Simulation summary

crystal  space group  system  functional  remark  result  measured
ScCo4Zn intermetallic  F-43m, no. 216  -  LDA  -  magnetization M 0.67 μ_B/atom  -
PdNb2Te6 (palladium niobium telluride)  C2/m, no. 12  -  HSE06  -  average DOS within approximately ±0.2 eV of the Fermi level 0.215 states/eV per atom  -
Cd6ZnTe7 (cadmium zinc telluride)  R3m, no. 160  -  PBEsol  -  incompressibility 42 GPa  -
Cs2CaI4 (cesium calcium iodide)  I4/mmm, no. 139  -  r2SCAN  -  average volume per atom 51.8 Å^3/atom  -
rubidium dibromoiodate  P6_3/mmc, no. 194  -  r2SCAN  doubtful  harmonic average of the effective mass of holes over crystal directions 2.108 m_e  -
Ba2PdSe (barium palladium selenide)  R-3m, no. 166  -  PBEsol  doubtful  low-frequency dielectric constant 18.8  -
cubic CdO2  Pa-3  -  r²SCANh+SOC  -  theoretical minimum direct band gap 2.866 eV  -
Zn4S3Se  P-4m2, no. 115  at 8 GPa  Stillinger-Weber (force field)  without LO-TO splitting  highest-frequency Γ mode without LO–TO splitting 500 cm-1  -
AuSiAs  R3m, no. 160  uniaxially strained by +3% along [11-20]  optB88-vdW  -  average volume per atom 23.9 Å^3/atom  -
NaMg2InS4 (sodium magnesium indium sulfide)  I-42m, no. 121  -  r²SCAN+D3(BJ)  -  theoretical E_gap 3.22 eV  -
calcium zirconium hexafluoride  Cmme, no. 67  -  optB86b-vdW  -  theoretical minimum direct band gap 6.450 eV  -
CuHgSTe  R3m, no. 160  -  MACE-MPA-0 (machine-learned potential)  -  formation energy per atom -0.07 eV per atom  -
TiSi3C4  P3m1, no. 156  -  LDA  -  electron band mass 0.99 m_e  -
LaCuGe (lanthanum copper germanide)  P-6m2, no. 187  -  PET-OMat-S (machine-learned potential)  -  average volume per atom 22.1 Å^3/atom  -
Nb2SrSi2C  P4/mmm, no. 123  -  HSE06  -  incompressibility 140 GPa  -
YNbSe4  C2/c  -  r2SCAN  doubtful: the gap is so narrow that the bands may be crossed or inverted  theoretical E_gap 0.09 eV  -
Ca3NF3  P21/m  -  PBEsol  -  formation energy per atom -2.88 eV per atom  -
GaAl5As6 (gallium aluminum arsenide)  P3m1, no. 156  -  PET-OMat-S+D3(BJ) (machine-learned potential)  -  isotropic average of the lattice thermal conductivity tensor at room temperature 41.17 W/m·K; lattice contribution to the thermal conductivity normal to the c axis at room temperature 44.71 W/m·K; lattice thermal conductivity in the c direction at room temperature 34.10 W/m·K; isotopically pure lattice thermal conductivity κ_pure at room temperature, averaged over x, y and z 41.40 W/m·K  -
Cr2InB (chromium indium boride)  P6_3/mmc, no. 194  -  PET-OMat-S (machine-learned potential)  -  incompressibility 122 GPa  -
Pd2Rb4SeS3  Cm, no. 8  -  HSE06  -  theoretical E_gap 2.17 eV  -
YSF  P-6m2  -  PET-MAD-S 1.6 (machine-learned potential)  -  isotropic average of the lattice thermal conductivity tensor at room temperature 5.768 W/m·K; lattice contribution to the thermal conductivity normal to the c axis at room temperature 5.537 W/m·K; lattice thermal conductivity in the c direction at room temperature 6.228 W/m·K; isotopically pure lattice thermal conductivity κ_pure at room temperature, averaged over x, y and z 5.774 W/m·K  -
Mn5Si  Cmmm  -  r2SCAN  doubtful: it includes the strain energy of another functional's geometry  formation energy per atom 0.06 eV per atom  -
CdMgS2 (cadmium magnesium sulfide)  R3m, no. 160  -  MACE-MPA-0 (machine-learned potential)  without LO-TO splitting  highest-frequency Γ mode without LO–TO splitting 360 cm-1  -
Na2S3  Fdd2  -  PBEsol  -  formation energy per atom -0.67 eV per atom  Na2S3 (phase not stated): formation enthalpy = -103.4 kcal/mol (298 K)
In2Li2Se3Te  C2, no. 5  -  PET-MAD-S 1.6 (machine-learned potential)  -  formation energy per atom -0.98 eV per atom  -
Ga2HgS2Se2  C2, no. 5  -  TASK  -  harmonic average of the effective mass of holes over crystal directions 0.441 m_e  -
AlBr2 (aluminum bromide)  C2/m, no. 12  in the GaBr2 lattice  HSE06+D3  -  average nearest-neighbor distance 2.330 Å; ⟨d⟩ from the Al site to its 4 NNs 2.423 Å  -
MgBeHg2S4  I-42m  -  PET-OMAD-S (machine-learned potential)  -  incompressibility 65 GPa  -
TiLaNO2  I2_12_12_1, no. 24  -  PBEsol  -  theoretical E_gap 1.29 eV  -
VMnIrNi  Pmmm  -  MACE-MPA-0 (machine-learned potential)  without LO-TO splitting  highest-frequency Γ mode without LO–TO splitting 255 cm-1  -
SrAgP (strontium silver phosphide)  P6_3/mmc, no. 194  -  r2SCAN  -  average volume per atom 23.3 Å^3/atom  volume = 23.09 Å³/atom (diffraction)
CaMg2H6 (calcium magnesium hydride)  P4/mmm, no. 123  in the SrMg2H6 lattice  HSE06  -  average nearest-neighbor distance 2.005 Å; ⟨d⟩ from the Ca site to its 12 NNs 2.547 Å  -